First-principles data

When CuAu2RhO4 (R-3m) is calculated with r²SCAN, the V/N is 12.3 Å^3/atom.

We ran GGA-PBE on Cu3O4 (Pm-3n) and found that its formation energy per atom is -0.36 eV atom⁻¹.

When Y2NiSi2 (Amm2) is calculated with r²SCAN, the net magnetic moment μ is 0.10 Bohr magnetons per atom.

When cubic double perovskite Ba2YBiO6 is calculated with r²SCAN (remark: the crystal is unstable), the O2 release energy is 3.81 eV per molecule.

We ran HSEsol on GaTaO4 (P21) and found that its computed minimum direct band gap is 4.71 eV, its computed band gap including spin-orbit coupling is 4.64 eV, its D_calc is 8.68 g/cc and its ΔE vs. competing phases is 63 meV atom⁻¹. Experimentally, GaTaO4 (P2/c) has a band gap of 4.61 eV (powder, diffuse reflectance).

When RhSbO4 (I41md) is calculated with r²SCAN+rVV10, the net magnetic moment μ is 0.00 Bohr magnetons per atom.

When CsTbS2 (R-3m) is calculated with r²SCAN, the V/N is 29.3 Å^3/atom.

When Tl2YBiSe4 (C2/c) is calculated with HSE, the computed band-gap energy is 1.29 eV.

We ran rev-vdW-DF2 on RbAuS (Cmcm) and found that its formation energy per atom is -0.79 eV atom⁻¹.

When BaPbF6 (R-3) is calculated with r²SCAN+rVV10, the D_calc is 6.52 g/cc and the E_coh per atom is 4.34 eV atom⁻¹.

When Rb2LiInF6 (Fm-3m) is calculated with r²SCAN, the formation energy per atom is -3.03 eV atom⁻¹.

We ran GGA-PBE on ReON (R3m) and found that its D_calc is 9.16 g/cc, its ΔE vs. competing phases is 240 meV atom⁻¹, its E_coh per atom is 5.93 eV atom⁻¹ and its N(E_F) is 0.05 per eV per atom.

We ran r²SCAN+rVV10 on KTaCl6 (P4/n) and found that its V/N is 28.7 Å^3/atom.

When Rb3NiO2 (P42/mnm) is calculated with r²SCAN+rVV10, the V/N is 23.4 Å^3/atom.

We ran r²SCAN on LaTh2FeSb6 (C222) and found that its net magnetic moment μ is 0.00 Bohr magnetons per atom.

We ran a test of r²SCAN's magnetic order (no splitting calculated) on KCuFeF6 (Cc) and found that its mean AM spin splitting at the HSE06 level is 0.000 eV.

When Cr3MoSe6 (R-3) is calculated with r²SCAN, the D_calc is 5.90 g/cc, the ΔE vs. competing phases is 77 meV atom⁻¹ and the E_coh per atom is 3.85 eV atom⁻¹.

When Zn2GaPN4 (I-42m) is calculated with r²SCANh, the net magnetic moment μ is 0.00 Bohr magnetons per atom.

We ran r²SCAN+U on CrGe2O6 (Pmn21) and found that its D_calc is 5.77 g/cc, its ΔE vs. competing phases is 10 meV atom⁻¹ and its N(E_F) is 0.06 per eV per atom.

When Ni2SbF6 (P-31m) is calculated with r²SCAN+rVV10, the largest local moment is 1.54 μB, the magnetization is 0.29 T, the abs(P(E_F)) is 100 % and the energetic preference for ferromagnetism over the lowest-lying alternative ordering is 53 meV per magnetic atom.

When Ra3BaCo4O12 (Imm2) is calculated with r²SCAN+U, the computed minimum direct band gap is 1.41 eV.

When LaNiH7 (P63/mmc) is calculated with r²SCAN, the D_calc is 5.22 g/cc, the E_coh per atom is 2.92 eV atom⁻¹ and the N(E_F) is 0.144 per eV per atom.

When CoFeO2(OH)2 (P21/c) is calculated with r²SCAN+rVV10, the net magnetic moment μ is 0.00 Bohr magnetons per atom.

When ZrCl2 (Pnma) is calculated with HSEsol, the computed band-gap energy is 1.04 eV.

We ran HSEsol on Cs3Sb2I6Cl3 (C2/c) and found that its computed minimum direct band gap is 2.26 eV, its D_calc is 4.45 g/cc and its ΔE vs. competing phases is 12 meV atom⁻¹.

We ran r²SCAN+rVV10 on TlMo3Te3 (P63/m) and found that its V/N is 25.8 Å^3/atom. Experiment gives it a volume of 25.20 Å³/atom (diffraction).

When Na2Ag4Se2S (P-6m2) is calculated with r²SCAN, the V/N is 22.2 Å^3/atom.

When Na4IrO5 (P-1) is calculated with r²SCAN, the net magnetic moment μ is 0.00 Bohr magnetons per atom.

We ran HSE on MgSO4 (I41/amd) and found that its computed band-gap energy is 7.95 eV.

We ran r²SCAN+U on WF3 (R-3) and found that its V/N is 14.7 Å^3/atom.

When RhAsTe (P213) is calculated with r²SCAN+rVV10, the V/N is 19.7 Å^3/atom.

When cubic perovskite NaMgF3 is calculated with GGA-PBEsol, the net magnetic moment μ is 0.00 Bohr magnetons per atom.